First-principles data

Within r2SCAN+rVV10, FrRa₂SbBr₂ in P3̄m1 is found to have a volume of 40.4 Å³ per atom.
Within DFT (r2SCAN), Rb2O3(ClO4) in P21/m is found to have a volume of 18.4 Å³ per atom.
Li₂Ag₂IrO₄ in P4₂/m was studied in DFT (r2SCAN), where its volume equals 12.3 Å³ per atom.
Rb5OI2Br in P4mm was studied in r2SCAN+rVV10, where its volume equals 40.1 Å³ per atom.
Within r2SCANh, BaZn(CO₃)₂ in I4̄2d is found to have a volume of 13.6 Å³ per atom.
Rb₃AgO in Pm3̄m was studied in hybrid DFT (HSE06), where its volume equals 35.6 Å³ per atom.
Within DFT (r2SCAN), Sb₂O₃ in Iba2 is found to have a volume of 17.4 Å³ per atom. As measured, Sb2O3 (Fd-3m) has a volume of 17.34 Å³/atom (diffraction).
RbGaS₃ in P2₁/c was studied in DFT (r2SCAN), where its volume equals 28.3 Å³ per atom.
ThTiB₄ in Cmmm was studied in DFT (PBE), where its volume equals 11.4 Å³ per atom.
Li3Sr4As3F2 in R3m was studied in DFT (r2SCAN), where its volume equals 21.9 Å³ per atom.
Si2O(SO4)3 in Ia-3 was studied in DFT (r2SCAN), where its volume equals 16.3 Å³ per atom.
Within DFT (PBE), Ca4LaPt2 in C2/c is found to have a volume of 30.4 Å³ per atom.